compound  space group  method  result  lab value
α-zinc diphosphide  P4_32_12  hybrid DFT (HSE06)  calculated least direct gap 2.27 eV; calculated band gap with spin-orbit coupling 2.15 eV  smallest direct gap = 2.46 eV (at an unstated temperature), band gap = 2.14 eV (300 K, indirect absorption edge)
monoclinic BaTeSe  Cc  r2SCAN+rVV10  hole mass (along b) 0.63 m_e; hole mass (at 6° from the normal to the bc plane) 1.9 m_e; hole mass (at 6° from c) 7.1 m_e  -
trigonal TlSrUCl6  P-31c  hybrid DFT (HSE06)  sizes of the largest moments within atomic spheres (U) 2.72 μB  -
trigonal KLaPuCl6  P-31c  r2SCAN+U  mean Bader charge (K) 0.89 e; mean Bader charge (La) 2.09 e; mean Bader charge (Pu) 1.64 e; mean Bader charge (Cl) -0.77 e  -